First-principles data

According to PBEsol, rhombohedral Al4 C5 Hf1 Zr1 [R3m, No. 160] (under biaxial strain of -1% in the (0001) plane) has a mean atomic volume of 11.6 Å³/atom. According to PET-OMAD-S+D3(BJ) (machine-learned potential), InGa7Se7S [P3m1] (+0.75% shear strain between [1-100] and [0001]) has a strain energy Es of 0.046 meV/atom and a τ_shear of 0.087 GPa. According to LDA, monoclinic Mo1 Re1 S4 [Pm, No. 6] (+1% axial strain along [100] at fixed cross-section) has a calculated bandgap energy of 0.00 eV. At the rSCAN level, CoFe [Pmm2] shows a total magnetic moment per atom of 2.31 μB/atom. Measurements on CoFe (Pm-3m) find a saturation moment per atom of 2.5 μB (0 K). At the LDA level, N1 Ti1 (remark: without LO-TO splitting) shows a top zone-centre optical mode of 552 cm⁻¹. At the PBE level, an isolated sheet of Mg2 S1 Se6 Si1 (in-plane εxx = εyy = -1.5%) (remark: doubtful: the cells may differ in a second way, such as a distortion that only some of them made, so their differences needn't come from the stated change) shows a strain energy Es of 21.14 meV/atom and a mean in-plane stress (σxx + σyy)/2 (negative in compression) of 1.613 N/m. According to PBE+D3(BJ), TaS2 [R-3m] has a mean atomic volume of 19.0 Å³/atom. In the lab, TaS2 (Fmm2) shows a volume of 35.06 Å³/atom (diffraction). According to r2SCAN, PtPd2 [I4/mmm] has a calculated bandgap energy of 0.00 eV.